Computed values

r2SCAN+rVV10 gives tetragonal copper beryllium sulfide (CuBe<sub>3</sub>S<sub>4</sub>) [P-4m2, #115] a crystallographic density D<sub>x</sub> of 3.03 g cm⁻³, a formation energy ΔE<sub>cp</sub> relative to the most competing phases of 37 meV atom⁻¹, a cohesive energy per atom of 4.48 eV/atom and a DOS at the Fermi level of 0.22 per eV per atom.
r2SCAN meta-GGA gives rorisite (calcium fluorochloride) [P4/nmm, #129] a ΔH<sub>f</sub> of -3.52 eV/atom.
r2SCAN meta-GGA gives monoclinic potassium lead oxide (KPb<sub>2</sub>O<sub>4</sub>) [P2/m, #10] a ΔH<sub>f</sub> of -1.13 eV/atom.
r2SCAN meta-GGA predicts that orthorhombic SrNb<sub>2</sub>O<sub>6</sub> (strontium metaniobate) [Pbcn, #60] has a magnetization M of 0.00 μ_B/atom.
r2SCAN+rVV10 gives MgAlF5·2H2O [Imma] a ΔH<sub>f</sub> of -2.60 eV/atom.
HSEsol gives luzonite Cu<sub>3</sub>AsS<sub>4</sub> an atomic volume of 17.7 Å^3/atom. Experimentally, Cu3AsS4 (Pmn21) has a volume of 18.37 Å³/atom (diffraction).
HSE06 hybrid DFT gives LaOF [F-43m] a calculated smallest direct gap of 4.60 eV.
r2SCAN meta-GGA gives hexagonal cerium hafnium nickel boride (CeHfNi<sub>8</sub>B<sub>2</sub>) [P6/mmm, #191] a crystallographic density D<sub>x</sub> of 9.47 g cm⁻³, a formation energy ΔE<sub>cp</sub> relative to the most competing phases of 15 meV atom⁻¹, a cohesive energy per atom of 5.44 eV/atom and a DOS at the Fermi level of 0.70 per eV per atom.
r2SCAN meta-GGA gives rhombohedral barium manganese rhenium oxide (Ba<sub>2</sub>MnReO<sub>6</sub>) [R-3m, #166] a highest magnetic moment on any atom of 4.05 Bohr magnetons, a J<sub>s</sub> of 0.17 T, a magnitude of the spin polarisation P at the Fermi energy of 100 % and an energy by which FM order is favored over the best competing order of 27 meV per magnetic atom. When Ba2MnReO6 (Fm-3m) is measured, the saturation moment per atom is 0.391 μB.
r2SCAN meta-GGA predicts that Fe2P-type Pd<sub>2</sub>Ge has a magnetization M of 0.00 μ_B/atom.
r2SCAN+rVV10 gives hexagonal CsMnCl<sub>3</sub> (cesium manganese chloride) [P6<sub>3</sub>/mmc, #194] an atomic volume of 27.4 Å^3/atom. In experiments on CsMnCl3 (R3m), the volume is 28.11 Å³/atom (diffraction).
HSE06 hybrid DFT gives monoclinic ZrNI (zirconium nitride iodide) [P2<sub>1</sub>/m, #11] a calculated energy gap of 2.69 eV.
HSE06 hybrid DFT predicts that cubic Li<sub>6</sub>NBr<sub>3</sub> [Fm-3m, #225] has a calculated smallest direct gap of 3.54 eV, a crystallographic density D<sub>x</sub> of 2.73 g cm⁻³ and a formation energy ΔE<sub>cp</sub> relative to the most competing phases of 60 meV atom⁻¹.
r2SCAN+U predicts that monoclinic rubidium potassium iron fluoride (Rb<sub>3</sub>K<sub>2</sub>Fe<sub>2</sub>F<sub>9</sub>) [C2/c, #15] has a ΔH<sub>f</sub> of -2.82 eV/atom.
r2SCAN meta-GGA gives tetragonal vanadium nickel silicide (VNi<sub>6</sub>Si) [P4/mmm, #123] a B<sub>0</sub> of 238 GPa.
r2SCAN+U predicts that LiV2F6 [R3] has an atomic volume of 11.7 Å^3/atom.
r2SCAN+rVV10 gives tetragonal LiAlTe<sub>2</sub> (lithium aluminum telluride) [P-4m2, #115] an atomic volume of 29.3 Å^3/atom.
r2SCAN+U predicts that trigonal sodium nickel indium fluoride (NaNiInF<sub>6</sub>) [P312, #149] has a fraction of the positive contribution to thermal expansion canceled by modes with negative Grüneisen parameters at room temperature (r2SCAN+U) of 2 %.
r2SCAN meta-GGA gives rhombohedral barium beryllium tin oxide (Ba<sub>2</sub>Be<sub>2</sub>SnO<sub>6</sub>) [R-3m, #166] a ΔH<sub>f</sub> of -2.70 eV/atom.
r2SCAN+rVV10 predicts that rhombohedral holmium scandium sulfide (Ho<sub>3</sub>ScS<sub>6</sub>) [R-3, #148] has a ΔH<sub>f</sub> of -2.33 eV/atom.
r2SCAN meta-GGA gives NaBeF3 [Pm-3m] a B<sub>0</sub> of 116 GPa.
LAK predicts that chalcopyrite magnesium silicon phosphide [I-42d, #122] has a magnetization M of 0.00 μ_B/atom.
HSE06 hybrid DFT gives tetragonal lithium magnesium germanide (Li<sub>2</sub>MgGe<sub>5</sub>) [I-42d, #122] a calculated energy gap of 0.64 eV.
r2SCAN+rVV10 predicts that Cu2(OH)Cl3 [P-1] has a crystallographic density D<sub>x</sub> of 3.58 g cm⁻³, a formation energy ΔE<sub>cp</sub> relative to the most competing phases of 13 meV atom⁻¹ and a cohesive energy per atom of 3.34 eV/atom.
DFT (PBE) predicts that trigonal intermetallic ZrVW [P3m1, #156] has a ΔH<sub>f</sub> of -0.05 eV/atom.
r2SCAN+rVV10 gives orthorhombic iron niobium bromide (FeNbBr<sub>8</sub>) [Cmcm, #63] a calculated smallest direct gap of 1.56 eV.
r2SCAN meta-GGA predicts that Cd2AuGaO4 [C2/m] has an atomic volume of 13.2 Å^3/atom.
r2SCAN meta-GGA predicts that orthorhombic copper iron chromium sulfide (CuFe<sub>3</sub>Cr<sub>2</sub>S<sub>8</sub>) [Imm2, #44] has a crystallographic density D<sub>x</sub> of 4.04 g cm⁻³, a formation energy ΔE<sub>cp</sub> relative to the most competing phases of 41 meV atom⁻¹, a cohesive energy per atom of 4.16 eV/atom and a DOS at the Fermi level of 0.33 per eV per atom.
r2SCAN+rVV10 gives rhombohedral RbAsF<sub>6</sub> (rubidium hexafluoroarsenate) [R-3m, #166] a crystallographic density D<sub>x</sub> of 3.87 g cm⁻³, a formation energy ΔE<sub>cp</sub> relative to the most competing phases of 5 meV atom⁻¹ and a cohesive energy per atom of 3.84 eV/atom.
r2SCAN+D4 gives trigonal CH<sub>3</sub>NCl<sub>5</sub> [P-3, #147] a crystallographic density D<sub>x</sub> of 1.79 g cm⁻³ and a formation energy ΔE<sub>cp</sub> relative to the most competing phases of 125 meV atom⁻¹.
DD-r2SCANH with spin-orbit coupling gives Zn3Ta2O8 [C2/c] a calculated energy gap of 6.48 eV. As measured, it has a band gap of 4.5 eV (powder, UV-Vis diffuse reflectance).
HSE06 hybrid DFT gives monoclinic cobalt iron oxide (CoFe<sub>5</sub>O<sub>8</sub>) [C2/m, #12] a magnetization M of 0.50 μ_B/atom.